First-principles data

tetragonal CoNi₂Cu (P4/mmm); DFT-r2SCAN; maximum on-site magnetic moment 2.08 μ_B; net magnetization 0.87 T; spin polarization ratio at the Fermi energy (absolute value) 61 %; ferromagnetic stabilization energy relative to the lowest competing magnetic order 54 meV per magnetic atom
Cr2O3F (Amm2); DFT-r2SCAN (remark: the magnetic order is undecided); maximum on-site magnetic moment 2.12 μ_B; net magnetization 0.98 T; spin polarization ratio at the Fermi energy (absolute value) 100 %; ferromagnetic stabilization energy relative to the lowest competing magnetic order 5 meV per magnetic atom
MnOsAl3 (I4mm); DFT-r2SCAN; maximum on-site magnetic moment 3.08 μ_B; net magnetization 0.00 T; spin polarization ratio at the Fermi energy (absolute value) 0.00 %; ferromagnetic stabilization energy relative to the lowest competing magnetic order -10 meV per magnetic atom
orthorhombic MoOF₂ (Cmcm); r2SCAN+U+rVV10; maximum on-site magnetic moment 0.97 μ_B; net magnetization 0.00 T; ferromagnetic stabilization energy relative to the lowest competing magnetic order -88 meV per magnetic atom
SrFe2O4 (Cmc21); DFT-r2SCAN; maximum on-site magnetic moment 3.48 μ_B; net magnetization 0.00 T; ferromagnetic stabilization energy relative to the lowest competing magnetic order -446 meV per magnetic atom
rhombohedral Gd₃InO₆ (R3̄); DFT-r2SCAN; maximum on-site magnetic moment 6.84 μ_B; net magnetization 0.00 T; ferromagnetic stabilization energy relative to the lowest competing magnetic order -3 meV per magnetic atom
hexagonal LiSc₂O₃ (P6₃/mmc); DFT-r2SCAN (remark: the magnetic order is undecided); maximum on-site magnetic moment 0.20 μ_B; net magnetization 0.00 T; spin polarization ratio at the Fermi energy (absolute value) 0.00 %; ferromagnetic stabilization energy relative to the lowest competing magnetic order -1 meV per magnetic atom
Mn8GeSbTe4 (Cmmm); DFT-r2SCAN; maximum on-site magnetic moment 4.06 μ_B; net magnetization 0.00 T; spin polarization ratio at the Fermi energy (absolute value) 0.00 %; ferromagnetic stabilization energy relative to the lowest competing magnetic order -277 meV per magnetic atom
charge-disproportionated CaFeO₃; DFT-HSE06; maximum on-site magnetic moment 3.86 μ_B; net magnetization 0.88 T [observed: ordered moment 3.5 μB (for Fe, the larger of two sites' moments, by neutron diffraction)]
YZr3In2 (P4/mmm); DFT-r2SCAN (remark: the magnetic order is undecided); maximum on-site magnetic moment 0.12 μ_B; net magnetization 0.01 T; spin polarization ratio at the Fermi energy (absolute value) 3 %
rhombohedral Mg₄NiO₅ (R3̄m); r2SCAN+U; maximum on-site magnetic moment 1.68 μ_B; net magnetization 0.00 T; ferromagnetic stabilization energy relative to the lowest competing magnetic order -55 meV per magnetic atom
rhombohedral NiIrO₃ (R3̄); DFT-r2SCAN; maximum on-site magnetic moment 1.47 μ_B; net magnetization 0.23 T; spin polarization ratio at the Fermi energy (absolute value) 100 %; ferromagnetic stabilization energy relative to the lowest competing magnetic order 56 meV per magnetic atom
orthorhombic WCl₂F (Cmcm); r2SCAN+U+rVV10; maximum on-site magnetic moment 1.42 μ_B; net magnetization 0.00 T
Ni2MnO3 (P-3m1); DFT-r2SCAN; maximum on-site magnetic moment 4.08 μ_B; net magnetization 0.00 T; ferromagnetic stabilization energy relative to the lowest competing magnetic order -160 meV per magnetic atom
hexagonal TaS₂ (P6₃/mmc); DFT-r2SCAN (remark: the magnetic order is undecided); maximum on-site magnetic moment 0.33 μ_B; net magnetization 0.14 T; spin polarization ratio at the Fermi energy (absolute value) 55 %; ferromagnetic stabilization energy relative to the lowest competing magnetic order 1 meV per magnetic atom
orthorhombic Ca₃OsN₃ (Cmcm); DFT-r2SCAN; maximum on-site magnetic moment 0.28 μ_B; net magnetization 0.00 T; spin polarization ratio at the Fermi energy (absolute value) 0.00 %; ferromagnetic stabilization energy relative to the lowest competing magnetic order -33 meV per magnetic atom
tetragonal Ta₇Fe₉Sb₈ (P4̄2m); DFT-r2SCAN; maximum on-site magnetic moment 3.11 μ_B; net magnetization 0.08 T; ferromagnetic stabilization energy relative to the lowest competing magnetic order 43.6 meV per magnetic atom
cubic Hf₃Mo (Fm3̄m); DFT-r2SCAN; maximum on-site magnetic moment 0.43 μ_B; net magnetization 0.14 T; spin polarization ratio at the Fermi energy (absolute value) 15 %
CuFeO2 (Pna21); r2SCAN+U; maximum on-site magnetic moment 3.66 μ_B; net magnetization 0.00 T; ferromagnetic stabilization energy relative to the lowest competing magnetic order -189 meV per magnetic atom [observed: CuFeO2 (delafosite, R-3m): ordered moment 4.4 μB (for Fe); CuFeO2 (delafossite, rhombohedral, R-3m): saturation moment per atom 1.25 μB (powder, in a saturating field, 8 K, pulsed-field magnetization)]
rhombohedral CsFeF₆ (R3̄); DFT-HSE06 (remark: the magnetic order is undecided); maximum on-site magnetic moment 2.51 μ_B; net magnetization 0.00 T; ferromagnetic stabilization energy relative to the lowest competing magnetic order 0.0 meV per magnetic atom
orthorhombic FeVO₃ (Pna2₁); r2SCAN+U; maximum on-site magnetic moment 3.40 μ_B; net magnetization 0.00 T; ferromagnetic stabilization energy relative to the lowest competing magnetic order -10 meV per magnetic atom [observed: FeVO3 (phase not stated): saturation moment per atom 0.03 μB (4.2 K, at 11 kG, weak net moment, vibrating coil magnetometer)]
orthorhombic Fe₃Ge₂O₈ (Pnnm); r2SCAN+U; maximum on-site magnetic moment 3.99 μ_B; net magnetization 0.00 T; ferromagnetic stabilization energy relative to the lowest competing magnetic order -68 meV per magnetic atom
orthorhombic La₂RuIrO₇ (Imma); SCAN; maximum on-site magnetic moment 1.09 μ_B; net magnetization 0.00 T
Ca3Mn2W2O12 (P1); r2SCAN+U; maximum on-site magnetic moment 3.28 μ_B; net magnetization 0.00 T; ferromagnetic stabilization energy relative to the lowest competing magnetic order -9 meV per magnetic atom
orthorhombic FeSbAs (Pmn2₁); DFT-r2SCAN; maximum on-site magnetic moment 1.86 μ_B; net magnetization 0.00 T; spin polarization ratio at the Fermi energy (absolute value) 0.00 %; ferromagnetic stabilization energy relative to the lowest competing magnetic order -16 meV per magnetic atom
rhombohedral Hg₃IrO₆ (R3̄); DFT-r2SCAN; maximum on-site magnetic moment 1.01 μ_B; net magnetization 0.00 T; ferromagnetic stabilization energy relative to the lowest competing magnetic order -79 meV per magnetic atom
Han purple (BaCuSi₂O₆) (I4/mmm); r2SCAN+U; maximum on-site magnetic moment 0.70 μ_B; net magnetization 0.00 T; ferromagnetic stabilization energy relative to the lowest competing magnetic order -5 meV per magnetic atom
tetragonal Gd₂MnN₂ (I4/mmm); DFT-r2SCAN; maximum on-site magnetic moment 6.93 μ_B; net magnetization 1.63 T; spin polarization ratio at the Fermi energy (absolute value) 75 %; ferromagnetic stabilization energy relative to the lowest competing magnetic order -96 meV per magnetic atom
orthorhombic Fe₂Pd₃ (Cmcm); DFT-r2SCAN; maximum on-site magnetic moment 3.42 μ_B; net magnetization 1.24 T; spin polarization ratio at the Fermi energy (absolute value) 49 %; ferromagnetic stabilization energy relative to the lowest competing magnetic order 42 meV per magnetic atom
orthorhombic Ta₂O₃F₃ (Pmmn); DFT-r2SCAN; maximum on-site magnetic moment 0.16 μ_B; net magnetization 0.00 T; spin polarization ratio at the Fermi energy (absolute value) 0.00 %; ferromagnetic stabilization energy relative to the lowest competing magnetic order -10.1 meV per magnetic atom
Cs2Li3VO4 (Ibam); r2SCAN+U; maximum on-site magnetic moment 1.40 μ_B; net magnetization 0.00 T; ferromagnetic stabilization energy relative to the lowest competing magnetic order -2 meV per magnetic atom
trigonal Ni₄Nb₂O₉ (P3c1); r2SCAN+U (remark: the magnetic order is undecided); maximum on-site magnetic moment 1.68 μ_B; net magnetization 0.00 T; ferromagnetic stabilization energy relative to the lowest competing magnetic order -7 meV per magnetic atom